Q: What does HSE06 give for the (001) facet of NbRuP [Pnma] (film 3.6 angstroms in thickness)?
A: The computed VBM–CBM gap is 0.0 eV.

Task: estimate the LDA result for a nitrogen-for-oxygen substitution (site 1 of 2) in Ti2O3 [Immm] (substitution level 1/27) (remark: doubtful: it includes the strain energy of another functional's geometry).
Answer: energy of substitution 1.9 eV

Q: What does HSE06 give for Y3Mn4Sn4 [Immm]?
A: The net spin moment is 1.5 μB per atom.

Q: What does revM11 give for CsPbI3 [Cmcm]?
A: The computed VBM–CBM gap is 7.6 eV.

Task: estimate the HSE06 result for the (101) facet of Au8Al [I4/mmm] (film 14.4 angstroms in thickness).
Answer: computed VBM–CBM gap 0.0 eV

Task: estimate the PBEsol result for a carbon-for-nitrogen substitution (site 7 of 8) in InGaAl2N4 [P3m1] (substitution level 1/24) (remark: doubtful: the moment doesn't fit the electron count, so bands are partly filled on this k-mesh).
Answer: total magnetic moment per cell 0.750 μ_B and max. atomic spin moment m_s 0.260 μ_B

Q: What does r2SCAN give for RbEuS2 [R-3m]?
A: The net spin moment is 1.5 μB per atom.

Q: What does r2SCAN give for CoPd2Se4 [C2/m]?
A: The computed VBM–CBM gap is 0.0 eV.

Task: estimate the PET-MAD-S 1.6 (machine-learned potential) result for the (010) facet of Zr3S [Cmcm] (film 15.0 angstroms in thickness).
Answer: surface energy γ 1.7 J m-2

Task: estimate the SevenNet-l3i5 (machine-learned potential) result for marcasite-type PtBi2.
Answer: volume per atom 28 Å3/atom
In the lab, PtBi2 (Pa-3) shows a volume of 25.09 Å³/atom (diffraction).

Q: What does r2SCAN give for N substituting for C (next to 1 C) in YC2 [C2/m] (1 in 16)?
A: The electronic density of states near the Fermi level (within about 0.4 eV) is 0.133 states/eV per atom.

Task: estimate the HSEsol result for an atomically thin sheet of MgTeMoO6.
Answer: ionization potential (IP) 8.9 eV

Task: estimate the HSE06 result for the (110) facet of half-Heusler ZrRuSb (film 15.5 angstroms in thickness).
Answer: electronic density of states near the Fermi level (within about 0.2 eV) 0.789 states/eV per atom

Q: What does r2SCAN give for a (11-20) film of FrLuS2 (about 8 Å thick (on the ordered crystal's own axes), with Cs for the outermost Fr)?
A: The ionization potential (IP) is 4.4 eV.

Task: estimate the evGW0@r2SCAN result for a lithium-for-copper substitution in YCuOSe [P4/nmm] (substitution level 1/8).
Answer: computed largest spacing between adjacent energy levels near the Fermi level 2.261 eV and computed energy gap between occupied and unoccupied states 2.261 eV
When undoped YCuOSe (tetragonal, P4/nmm) is measured, the optical gap is 2.58 eV (powder, direct, diffuse reflection).

Q: What does r2SCAN give for the (001) facet of BaMgS2 [Pnma] (film 20.7 angstroms in thickness)?
A: The surface energy γ is 0.6 J m-2.

Q: What does PBEsol0 give for RbNa2Au3Bi2 [R-3m] (remark: doubtful)?
A: The computed largest spacing between adjacent energy levels near the Fermi level is 1.182 eV and the computed energy gap between occupied and unoccupied states is 1.182 eV.

Q: What does r2SCAN give for the (101) surface of Zr5Ru4Cu [P4/mmm] (12.6 Å film)?
A: The mean nearest-neighbor separation is 2.711 Å, the z_max − z_min of the slab's atomic positions is 11.53 Å and the closest atom–atom distance is 2.548 Å.

Q: What does r2SCAN+D3(BJ) give for an atomically thin sheet of VOF2 [Imm2] (layer count 2)?
A: The net spin moment is 0.2 μB per atom.

Q: What does r2SCAN give for the (111) facet of HoIn3 [Pm-3m] (film 5.3 angstroms in thickness) (remark: doubtful: the average over energy may be far from the value at the Fermi level itself, and can even change the other way)?
A: The electronic density of states near the Fermi level (within about 0.2 eV) is 1.145 states/eV per atom.

Task: estimate the LDA result for MgSc2SnO6 [P-3m1] (remark: doubtful).
Answer: hole conductivity effective mass (directional harmonic mean) 1.803 mₑ

Q: What does r2SCAN+SOC give for an indium-for-zinc substitution in Rh3Zn [I4/mmm] (substitution level 1/8)?
A: The electronic density of states near the Fermi level (within about 0.4 eV) is 0.823 states/eV per atom.

Q: What does PET-OMat-S (machine-learned potential) give for the (001) facet of orthorhombic NiGe (film 11.5 angstroms in thickness)?
A: The surface energy γ is 1.2 J m-2.

Task: estimate the MACE-MPA-0 (machine-learned potential) result for MgYAg2 [P4/mmm].
Answer: volume per atom 21 Å3/atom

Task: estimate the r2SCAN+SOC result for the (100) surface of Mg4Sn3 [Immm] (8.1 Å film).
Answer: electronic density of states near the Fermi level (within about 0.2 eV) 0.435 states/eV per atom

Q: What does PET-OMat-S (machine-learned potential) give for Ga4PBi2Sb [P-42m]?
A: The polycrystalline transverse sound velocity is 2.034 km/s and the Debye temperature Θ_D from the average sound velocity is 218.5 K.

Q: What does PBEsol give for Sn3Si4C3 [Cm]?
A: The electronic density of states near the Fermi level (within about 0.4 eV) is 0.189 states/eV per atom.

Task: estimate the MS-PBEl result for a neutral Ga vacancy in Zr3GaO [Cmcm] (30-atom cell).
Answer: electronic density of states near the Fermi level (within about 0.4 eV) 0.620 states/eV per atom

Q: What does PBEsol give for the (0001) facet of Mg3ZnAl3 [P63/m] (film 11.7 angstroms in thickness)?
A: The electronic density of states near the Fermi level (within about 0.2 eV) is 0.379 states/eV per atom.

Q: What does PET-OMat-S (machine-learned potential) give for a neutral calcium-site vacancy in CaMg2PAs [P3m1] (45-atom cell, chemical potentials of the pure elements)?
A: The formation energy E_f is 4.3 eV.

Task: estimate the vdW-DF-C09 result for the (010) facet of Na2CrF4 [P21/c] (film 18.7 angstroms in thickness) (remark: doubtful: it includes the strain energy of another functional's geometry).
Answer: surface energy γ 0.6 J m-2

Task: estimate the r2SCAN+D3(BJ) result for a neutral sulfur-site vacancy (site 4 of 4) in TiSnS4 [P-3m1] (calculated in a cell of 36 atoms).
Answer: total magnetic moment per cell 2 μ_B and max. atomic spin moment m_s 0.502 μ_B